First-principles data

Ag$_{2}$AlF$_{5}$, (010) slab, film thickness ~14 Å, plane indexed on the ordered lattice by PBEsol+D3 → computed direct gap E$_{g}$,dir 0.918 eV
Ca4N2BrI in R-3m, (11-20) surface, 7.4 Å film by HISS+SOC → computed direct gap E$_{g}$,dir 2.313 eV
trigonal barium zinc oxysulfide in P3m1, #156, (11$\bar{2}$0)-oriented surface, film 8.0 angstroms in thickness by HSE12 → computed direct gap E$_{g}$,dir 3.905 eV
monoclinic Br$_{5}$SbSr$_{4}$ in C2/m, #12, (100)-oriented surface, film 9.2 angstroms in thickness by sX-LDA → computed direct gap E$_{g}$,dir 1.884 eV
orthorhombic BiO$_{5}$RbSr$_{2}$ in Immm, #71, (100)-oriented surface, film 4.2 angstroms in thickness by DFT-PBEsol → computed direct gap E$_{g}$,dir 1.364 eV
Li2BaCaP2 in P-3m1, (11-20) surface, 11.0 Å film by DFT-HSE06 → computed direct gap E$_{g}$,dir 1.749 eV
hexagonal KSbZn in P$\bar{6}$m2, #187, (11$\bar{2}$0)-oriented surface, film 6.7 angstroms in thickness by HSEsol → computed direct gap E$_{g}$,dir 1.245 eV
MgBeZnTe3 in P3m1, (11-20) surface, 4.2 Å film by HISS+SOC → computed direct gap E$_{g}$,dir 3.228 eV
trigonal ordered Cd$_{0.25}$Hg$_{0.5}$Zn$_{0.25}$S in P3m1, #156, (11$\bar{2}$0)-oriented surface, film 6.1 angstroms in thickness by HSEsol → computed direct gap E$_{g}$,dir 2.420 eV
Ge2Bi2Se5 in Cm, (010) surface, 11.5 Å film by HSEsol → computed direct gap E$_{g}$,dir 1.506 eV
tetragonal zinc diarsenide in P4$_{3}$2$_{1}$2, #96, (001)-oriented surface, film 9.7 angstroms in thickness by DFT-HSE06 → computed direct gap E$_{g}$,dir 2.159 eV; vs experimental value: bulk ZnAs2 (P21/c): band gap 0.9 eV (298 K)
monoclinic Ga$_{2}$HgSe$_{2}$ in C2/m, #12 by TM → computed direct gap E$_{g}$,dir 1.336 eV
monoclinic ordered CdS$_{0.6}$Se$_{0.4}$ in Cm, #8, (010)-oriented surface, film 8.4 angstroms in thickness by optB88-vdW → computed direct gap E$_{g}$,dir 1.667 eV
rhombohedral ClF$_{2}$K in R$\bar{3}$m, #166, (11$\bar{2}$0)-oriented surface, film 6.5 angstroms in thickness by HSEsol → computed direct gap E$_{g}$,dir 5.160 eV
monoclinic MgO$_{6}$Si$_{2}$Sn in C2/c, #15 by DFT-r2SCAN → computed direct gap E$_{g}$,dir 3.672 eV
tetragonal AsO$_{5}$Ta in P4/n, #85, (100)-oriented surface, film 6.6 angstroms in thickness by DFT-HSE06 → computed direct gap E$_{g}$,dir 4.645 eV
tetragonal ordered Cd$_{0.25}$Zn$_{0.75}$O in I$\bar{4}$2m, #121, (100)-oriented surface, film 11.7 angstroms in thickness by DFT-PBEsol → computed direct gap E$_{g}$,dir 0.481 eV; vs experimental value: Cd0.25Zn0.75O (alloy, P63mc): band gap 2.46 eV (film, near-band-edge luminescence)
monoclinic MgSe$_{2}$ in C2/m, #12, (010)-oriented surface, film 8.9 angstroms in thickness by DFT-HSE06 → computed direct gap E$_{g}$,dir 0.814 eV
tetragonal Cl$_{4}$K$_{2}$O$_{2}$Os in I4/mmm, #139, (101)-oriented surface, film 21.7 angstroms in thickness by DFT-HSE06 → computed direct gap E$_{g}$,dir 3.346 eV
orthorhombic cesium permanganate, (001)-oriented surface, film 4.0 angstroms in thickness by HISS+SOC → computed direct gap E$_{g}$,dir 4.291 eV
monoclinic S$_{7}$SeSn$_{3}$Zr in Pm, #6, 2D form, 1 layer thick by HSE06+D3 → computed direct gap E$_{g}$,dir 1.709 eV, direction-averaged hole mass m$_{h}$ (harmonic mean) 0.321 m_0
triclinic Br$_{2}$S$_{2}$Zr in P$\bar{1}$, #2 by DFT (LDA) → computed direct gap E$_{g}$,dir 1.290 eV
trigonal Br$_{6}$Li$_{2}$Pd in P$\bar{3}$1m, #162, 2D form, 2 ML by DFT (LDA) → computed direct gap E$_{g}$,dir 1.285 eV
trigonal Ge$_{2}$Sb$_{2}$Se$_{5}$ in P$\bar{3}$m1, #164, 2D form, 2 ML by rev-vdW-DF2 → computed direct gap E$_{g}$,dir 0.266 eV